DFT results

- B2 thallous bromide, geometry: r2SCAN-rVV10: r2SCAN with spin-orbit coupling, by independent particles and with the shift to HSE06's gap ion-clamped dielectric constant 6.01; vs observed: electronic permittivity 5.34 (cubic)
- orthorhombic YFO: PBE+D3 ion-clamped dielectric constant 12.2
- perovskite rubidium manganese trifluoride (Pm-3m): BLYP ion-clamped dielectric constant 2.62; vs observed: electronic permittivity 2.09 (single crystal, infrared reflectivity at room temperature)
- double perovskite strontium yttrium tantalate: PBE+D3 ion-clamped dielectric constant 4.36
- chalcopyrite-type ZGP, r2SCAN-optimized structure: r2SCAN with independent particles and HSE06's gap ion-clamped dielectric constant 9.96; vs observed: electronic permittivity 10.07 (chalcopyrite)
- Ba2YTaO6 (barium yttrium tantalate) (Fm-3m): LDA ion-clamped dielectric constant 4.68
- chalcopyrite copper gallium disulfide: RPBE ion-clamped dielectric constant 8.84; vs observed: electronic permittivity 6.15 (298 K)
- KVO3 (potassium vanadium trioxide) (Pbcm): r²SCAN ion-clamped dielectric constant 3.14